Simulation summary

crystal	symmetry	case	theory	remark	magnetic moment per atom [μ_B/atom]	experiment
Cr$_{2}$S$_{2}$Se	-	nanosheet	LDA (VWN)	doubtful: the cells may be in different spin or electronic states, so their differences needn't come from the stated change	0.96	-
FeCoB2	Amm2	-	DFT (PBE)	-	0.19	-
Fe$_{4}$Co$_{2}$AgAu	#47	superlattice with a 1 + 1 repeat	DFT (PBEsol)	-	1.76	-
MoVS2Se2	P3m1	-	LAK	-	0.16	-
Ni$_{2}$MnIn	#225	-	LAK	-	1.27	saturation moment per atom 1.1 μB (powder, ground-state spontaneous magnetisation)
V$_{3}$Mn$_{3}$Sn$_{2}$	#187	-	r2SCAN meta-GGA	doubtful	0.71	-
WVO$_{4}$	#30	-	r2SCAN meta-GGA	-	0.48	-
Co$_{2}$AuZn	#12	-	WC	-	0.72	-